Calculated properties

Ir$_{2}$Al$_{3}$ (space group No. 139); r2SCAN, from the Fermi surface; mean plasma frequency: 3.23 eV
RaPrCuS$_{3}$ (space group No. 63), (1 3 0) face; r2SCAN+rVV10; surface energy: 0.6 J/m²
Ag7HgZrTa7O24 (space group R3); DFT-r2SCAN; electronic permittivity by r2SCAN: 5.77
YPtSe (space group No. 129); r2SCAN+rVV10; shear modulus: 38 GPa; Young's modulus: 101 GPa
MoO$_{2}$F$_{2}$ (space group No. 161), window: 700 1400; DFT-r2SCAN; scattering efficiency of the strongest Raman line between 700 and 1400 cm⁻¹: 1112.4 10⁻⁹ per cm and steradian; scattering efficiency of all the Raman lines between 700 and 1400 cm⁻¹, longitudinal ones aside: 2066.5 10⁻⁹ per cm and steradian; share of the strongest Raman line between 700 and 1400 cm⁻¹ in the spectrum's area: 38 %; highest vibration at Γ, without the longitudinal shift: 1035 cm⁻¹
ordered MgSnAs$_{0.5}$P$_{1.5}$ (space group No. 5); Boltzmann equation in r2SCAN+rVV10; share of the lattice thermal conductivity that is tunnelling between modes at 300 K by the Boltzmann equation in r2SCAN: 0.51 %; ratio of the best direction's lattice thermal conductivity to the worst's at 300 K by the Boltzmann equation in r2SCAN: 1.26; lattice thermal conductivity in its worst direction at 300 K by the Boltzmann equation in r2SCAN: 12.76 W/(m K); mean width of the phonons, as a share of their frequency, at 300 K by the Boltzmann equation in r2SCAN: 0.81 %; mean lattice thermal conductivity at 300 K by the Boltzmann equation in r2SCAN: 14.25 W/(m K)
CuTe (space group No. 225), (3 1 1) face; r2SCAN+rVV10; surface energy: 0.3 J/m²
TbGaF$_{4}$ (space group No. 8); DD-r2SCANH (remark: 4f levels left out); excess of the least direct gap over the band gap by DD-r2SCANH: 0.22 eV
Ag$_{2}$ZnSiO$_{4}$ (space group No. 7), carriers: electrons; DFT-HSE06; electron mass in HSE06, in the lightest direction: 0.33 mₑ; electron mass in HSE06, in the heaviest direction: 0.43 mₑ; density-of-states mass of the electrons in HSE06: 0.37 mₑ; assured density-of-states mass of the electrons in HSE06: 0.37 mₑ; complexity factor of the electrons in HSE06: 1; assured complexity factor of the electrons in HSE06: 1
Li$_{2}$CdBr$_{4}$ (space group No. 65); r2SCAN+rVV10; shear modulus: 14 GPa; Young's modulus: 36 GPa
CdInTeI (space group No. 160); r2SCAN+rVV10; density: 5.34 g/cm³; energy above competing phases: 89 meV/atom; cohesive energy: 2.40 eV/atom
TaPt$_{2}$ (space group No. 71); DFT-r2SCAN; volume: 16 Å³ per atom [measured: TaPt2 (Cmcm): volume 15.90 Å³/atom (diffraction)]
AuHg3 (space group Pm-3m); DFT-r2SCAN; root-mean-square Fermi velocity: 11.56 10⁵ m/s; plasma frequency along a: 7.89 eV; plasma frequency along b: 7.89 eV; plasma frequency along c: 7.89 eV
CaCr$_{2}$O$_{4}$ (space group No. 227); r2SCAN+U; volume: 12 Å³ per atom [measured: CaCr2O4 (Pmmn): volume 11.79 Å³/atom (diffraction)]
Lu$_{3}$Cu$_{6}$ScIn$_{2}$O$_{12}$ (space group No. 12); r2SCAN+U; shear modulus: 39 GPa; Young's modulus: 107 GPa
MgAuSb (space group No. 216); DFT-r2SCAN; net magnetic moment: 0.0 μB per atom